{"compound": "TaTiGe2", "space_group": "P2/m, monoclinic", "method": "PET-OMat-S (machine-learned potential)", "V/N [Å³ per atom]": 16.7}
{"compound": "SrZrO3", "space_group": "Imma", "experiment": "SrZrO3 (Pnma): volume 13.79 Å³/atom (diffraction)", "method": "GGA-PBEsol", "V/N [Å³ per atom]": 13.8}
{"compound": "HfRuIrAl", "space_group": "F-43m, cubic", "method": "GGA-PBEsol", "V/N [Å³ per atom]": 15.0}
{"compound": "TiSn3O8", "space_group": "C222", "method": "r²SCAN", "computed band-gap energy [eV]": 3.34}
{"compound": "Zr2O", "space_group": "P-31m, trigonal", "method": "HSE", "density of states N(E) averaged over approximately EF ± 0.2 eV [states/eV per atom]": 0.256}
{"compound": "Sr2MgZn", "space_group": "Cmmm", "method": "MS-PBEl", "density of states N(E) averaged over approximately EF ± 0.4 eV [states/eV per atom]": 0.795}
{"compound": "RbKPdBr4", "space_group": "Pmmm", "system": "at 6 GPa", "method": "r2SCANh", "computed min. direct gap [eV]": 1.978}
{"compound": "WNi6Zn", "space_group": "P4/mmm, tetragonal", "system": "+2% biaxial strain parallel to (001)", "method": "r2SCAN+rVV10", "V/N [Å³ per atom]": 11.3}
{"compound": "Ca2Ni3P4", "space_group": "P-4m2, tetragonal", "method": "r²SCAN", "basal-plane ρe-ph at room temperature [μΩ-cm]": 23.94, "c-axis ρe-ph at room temperature [μΩ-cm]": 25.10, "λ": 0.343, "electron mean free path at room temperature [nm]": 6.715}
{"compound": "chalcopyrite ZnGeAs2", "system": "-3% [100] uniaxial strain", "method": "r²SCAN", "strain-induced change in total energy [meV per atom]": 4.964, "σ (uniaxial, tension positive) [GPa]": -2.287}
{"compound": "CaMgAl", "space_group": "Imma", "method": "MS2", "V/N [Å³ per atom]": 24.3}
{"compound": "CdZnSSe", "space_group": "P3m1, trigonal", "method": "r²SCAN", "V/N [Å³ per atom]": 24.1}
{"compound": "Co4Ni5", "space_group": "I4/mmm, tetragonal", "method": "MACE-MPA-0 (machine-learned potential)", "formation energy per atom [eV atom⁻¹]": 0.00}
{"compound": "ordered Lu2Te1.5S1.5", "space_group": "Pm, monoclinic", "method": "PET-MAD-S 1.6 (machine-learned potential)", "V/N [Å³ per atom]": 28.7}
{"compound": "AgAl5", "space_group": "P1, triclinic", "method": "HSE", "computed band-gap energy [eV]": 0.00}
{"compound": "Mn4Pt4BiSb3", "space_group": "P-43m, cubic", "method": "HSE", "computed band-gap energy [eV]": 0.00}
{"compound": "LaPt2Al2", "space_group": "P4/mmm, tetragonal", "method": "MACE-MPA-0 (machine-learned potential)", "lowest Γ-point phonon frequency excluding acoustic modes (imaginary reported as negative) [cm⁻¹]": 81.23}
{"compound": "VF2Cl2", "space_group": "P2/c", "system": "at 4.5 GPa", "method": "r2SCAN+D3(BJ)", "remark": "without LO-TO splitting", "maximum zone-center phonon frequency (no LO-TO splitting) [cm⁻¹]": 595}
{"compound": "LiTeO3F", "space_group": "C2/m, monoclinic", "method": "r2SCAN+D3(BJ)", "ρ [g/cc]": 3.960, "mean nearest-neighbour distance [angstrom]": 1.826, "cell parameter a [angstrom]": 9.667, "lattice constant b [angstrom]": 7.822, "unit-cell edge length c [angstrom]": 4.472, "interaxial angle β in the conventional cell [°]": 91.79}
{"compound": "Li2MgBr4", "space_group": "Cmmm", "method": "MACE-MPA-0 (machine-learned potential)", "remark": "without LO-TO splitting", "maximum zone-center phonon frequency (no LO-TO splitting) [cm⁻¹]": 328}
{"compound": "TaNbAsP", "space_group": "Pc, monoclinic", "system": "+0.5% biaxial strain parallel to (010)", "method": "r²SCAN", "cell parameter a [angstrom]": 4.826, "lattice constant b [angstrom]": 4.784, "unit-cell edge length c [angstrom]": 6.295, "ρ [g/cc]": 9.391, "mean nearest-neighbour distance [angstrom]": 2.565, "shortest P–X distance (X in the first shell) [angstrom]": 2.556}
{"compound": "VCo", "space_group": "Cmmm, orthorhombic", "method": "GGA-PBEsol", "remark": "without LO-TO splitting", "maximum zone-center phonon frequency (no LO-TO splitting) [cm⁻¹]": 294}
{"compound": "Sc3C2", "space_group": "P-3m1", "method": "MACE-MPA-0 (machine-learned potential)", "V/N [Å³ per atom]": 15.9}
{"compound": "ordered Mg2Si0.5Ge0.5", "space_group": "R-3m, rhombohedral", "method": "r²SCAN", "formation energy per atom [eV atom⁻¹]": -0.28}